DFT results

| compound | space group | system | measured | method | remark | result |
|---|---|---|---|---|---|---|
| Ge2N2O | Imm2 | -0.8% biaxial strain in the (001) plane | - | r²SCAN | - | elastic strain energy 1.513 meV per atom; average in-plane stress (tensile positive) -1.918 GPa |
| MoSi2-type AlAu2 | I4/mmm | - | AlAu2 (γ): formation enthalpy -104.7 kJ/mol, or -0.3617 eV/atom | SCAN+rVV10 | - | heat of formation -0.49 eV atom⁻¹ |
| PbZn₃S₄ | I-42m | - | - | LDA | doubtful: it includes the strain energy of another functional's geometry | heat of formation -0.67 eV atom⁻¹ |
| Y₂CoCuC | P4/mmm | at the lattice parameters of Y₂CoPdC | - | r²SCAN | - | calculated energy band gap 0.00 eV |
| MgYAuGa | F-43m | - | - | GGA-PBEsol | - | heat of formation -0.66 eV atom⁻¹ |
| HfV₂Rh₉ | P-3m1 | - | - | r2SCAN+SOC | - | density of electronic states g(E) within roughly 0.4 eV on either side of the Fermi level 0.676 states/eV per atom; ΔH_mix relative to VRh₃ (Pm-3m) and HfRh₃ (Pm-3m) 8.172 meV per atom |
| CaSO₄ | I4₁/amd | - | CaSO4 (Cmcm): highest zone-centre phonon 1160 cm⁻¹ (Raman) | PET-OMAD-S (machine-learned potential) | without LO-TO splitting | highest optical phonon frequency at Γ 1118 cm⁻¹ |
| V2Mn3Al | Cmmm | +0.8% uniaxial strain along [100] | - | PET-OMat-S (machine-learned potential) | without LO-TO splitting | highest optical phonon frequency at Γ 394 cm⁻¹ |